Computed values

Within rSCAN, ordered PbZr0.5Hf0.5O3 [Pmm2] (+2% isotropic strain within the (001) plane) is found to have a theoretical energy gap of 2.59 eV.
ordered Mg0.5Zn0.5O [P4/mmm] (-2.25% isotropic strain within the (100) plane) was studied in DFT (LDA) (remark: without LO-TO splitting), where its top zone-centre optical mode equals 570 cm⁻¹.
Ca2HfSnO6 [Fm-3m] was studied in DFT-PBE, where its cell volume per atom equals 13.6 Å^3/atom.
Within DFT-PBE, CaCo2O4 [Pmmn] is found to have a formation enthalpy of -1.65 eV/atom.
Within GFN1-xTB (tight binding), SiC [P-6m2] is found to have a DOS near E_F (about ±0.2 eV) of 0.404 states/eV per atom, an average electron speed at the Fermi level of 5.701 10⁵ m/s and an E − E_ZB of 1372 meV per atom.
A two-dimensional (2D) nanosheet of Hf2MoTiS8 was studied in DFT-PBEsol, where its total magnetic moment per atom equals 0.06 μB/atom.
ZrNCl [R-3m] (-3% biaxial strain in the (0001) plane) was studied in r2SCAN+D3(BJ), where its m_e* equals 0.74 m₀.
Ba2CaTi3O9 [P4/mmm] (+0.5% isotropic strain within the (001) plane) was studied in DFT-PBE, where its cell volume per atom equals 12.7 Å^3/atom.
MoVSe4 [P-6m2] (on the lattice of MoVS4) was studied in DFT-r2SCAN, where its total magnetic moment per atom equals 0.14 μB/atom.
HfVNb2N4 [P2/m] (-0.8% isotropic strain within the (100) plane) was studied in PET-OMAD-S (machine-learned potential), where its cell volume per atom equals 10.2 Å^3/atom.
Within DFT-r2SCAN, rutile HfO2 (remark: doubtful: it includes the strain energy of another functional's geometry) is found to have a formation enthalpy of -3.89 eV/atom. In experiments on HfO2 (P21/c), the formation enthalpy is -1145 kJ/mol, or -3.955 eV/atom (298 K, Barin thermochemical tables).
Rb2WCl6 [Fm-3m] was studied in PET-OMat-S (machine-learned potential), where its arithmetic mean of the Voigt and Reuss shear moduli equals 5.03 GPa, its Hill Young's modulus E_H equals 13.20 GPa, its c11 equals 15.86 GPa, its c12 equals 9.67 GPa, its c44 equals 6.96 GPa and its VRH Poisson's ratio equals 0.312.
ordered CdSn0.5Ge0.5O3 [R3] was studied in DFT-PBE, where its cell volume per atom equals 11.9 Å^3/atom.
ZrRuN2 [R-3m] (+2% biaxial strain in the (0001) plane) was studied in DFT-PBE, where its strain energy equals 15.55 meV per atom and its average in-plane stress (tensile positive) equals 11.51 GPa.
Zr4GeAlC2 [P-6m2] was studied in SevenNet-0 (machine-learned potential), where its cell volume per atom equals 17.3 Å^3/atom.
Within DFT-PBEsol, MnFe2Co2Ni7 [Amm2] (-2.4% isotropic strain within the (001) plane) is found to have a cell volume per atom of 10.3 Å^3/atom.
Within DFT-PBEsol, Cs2SiP2 [Ibam] is found to have a reciprocal of the direction-averaged inverse hole effective mass of 0.727 m₀.
Within DFT-PBE, Ta2NbN3 [P-6m2] is found to have a cell volume per atom of 10.9 Å^3/atom.
Within HSE06@PBE, KCsClI [P4/mmm] (at 1 GPa) is found to have a theoretical energy gap of 5.01 eV.
Within PBE+U, CrOsO5 [C2/c] is found to have a total magnetic moment per atom of 0.00 μB/atom.
CuInTe2 [I-42d] was studied in DFT-PBEsol (remark: doubtful: the gap is so narrow that the bands may be crossed or inverted), where its theoretical direct band gap equals 0.050 eV. Experiment gives CuInTe2 (I-42d) a band gap of 1.01 eV (chalcopyrite).
NiGe [Pm-3m] was studied in DFT-PBE, where its cell volume per atom equals 13.2 Å^3/atom. In the lab, NiGe (Pnma) shows a volume of 13.40 Å³/atom (diffraction).
Within PET-MAD-S 1.6 (machine-learned potential), Hf3ZrCN3 [Pmm2] (-2% isotropic strain within the (001) plane) is found to have a strain energy of 14.51 meV per atom and an average in-plane stress (tensile positive) of -10.02 GPa.
TaReSi [Ima2] (+0.5% isotropic strain within the (100) plane) was studied in PET-MAD-S 1.6 (machine-learned potential), where its strain energy equals 0.673 meV per atom and its average in-plane stress (tensile positive) equals 1.419 GPa.